{"formula": "monoclinic Mn5Mg2O12", "sg": "P2/m", "xc": "r²SCAN+U", "calculated VBM–CBM gap [eV]": 2.22}
{"formula": "rhombohedral BiRbS2", "sg": "R-3m", "measured": "band gap = 1.36 eV (300 K, thermal gap)", "xc": "HSEsol", "calculated VBM–CBM gap [eV]": 1.95}
{"formula": "monoclinic Nb2Br7F3", "sg": "C2", "case": "start: r²SCAN", "xc": "GW (G0W0 from r²SCAN)", "calculated VBM–CBM gap [eV]": 3.71}
{"formula": "hexagonal MgScSi", "sg": "P-62m", "xc": "r²SCAN", "calculated VBM–CBM gap [eV]": 0.00}